Simulation summary

orthorhombic RbBa<sub>2</sub>BiO<sub>5</sub> (space group #71)
functional: DFT (r2SCAN)
volume: 19.1 Å³/atom

orthorhombic Cs<sub>2</sub>PdTe<sub>2</sub> (space group #55)
functional: HISS
volume: 38.2 Å³/atom

monoclinic ScPdAu<sub>4</sub> (space group #12)
functional: PET-OMAD-S (machine-learned potential)
volume: 16.7 Å³/atom

hexagonal ordered Sc<sub>8</sub>Se<sub>0.5</sub>S<sub>0.5</sub> (space group #189)
functional: PET-MAD-S 1.6 (machine-learned potential)
volume: 22.9 Å³/atom

tetragonal VZn<sub>2</sub>Ga (space group #123)
functional: DFT (PBEsol)
volume: 13.5 Å³/atom

orthorhombic InMnF<sub>3</sub> (space group #40)
functional: DFT (PBEsol)
remark: not the ground state
volume: 18.0 Å³/atom

Li2Ga2S2TeSe (space group P1)
functional: PET-OMat-S (machine-learned potential)
volume: 23.7 Å³/atom

orthorhombic ordered Al<sub>0.5</sub>Ga<sub>0.5</sub>BiO<sub>4</sub> (space group #71)
functional: DFT (r2SCAN)
volume: 11.5 Å³/atom

hexagonal CaHSBr (space group #186)
functional: DFT (PBEsol)
volume: 24.5 Å³/atom

orthorhombic K<sub>4</sub>AgAu<sub>3</sub>C<sub>8</sub> (space group #69)
functional: SevenNet-0 (machine-learned potential)
volume: 26.3 Å³/atom

orthorhombic Cs<sub>2</sub>AgNbS<sub>4</sub> (space group #70)
functional: DFT (r2SCAN)
volume: 33.2 Å³/atom
lab value: volume = 32.21 Å³/atom (diffraction)

D019 WIr<sub>3</sub> (space group #194)
functional: DFT (PBEsol)
volume: 14.3 Å³/atom
lab value: volume = 14.35 Å³/atom (diffraction)

monoclinic ordered Ba<sub>0.5</sub>Sr<sub>0.25</sub>Ca<sub>0.25</sub>Se<sub>0.75</sub>S<sub>0.25</sub> (space group #6)
functional: DFT (PBEsol)
volume: 30.4 Å³/atom

cubic Sc<sub>6</sub>Ge<sub>2</sub>N (space group #225)
functional: BEEF-vdW
volume: 18.6 Å³/atom

Tl4STe (space group P-1)
functional: hybrid DFT (HSE06)
volume: 35.8 Å³/atom

rhombohedral BaSrPBr (space group #160)
functional: DFT (PBEsol)
volume: 33.3 Å³/atom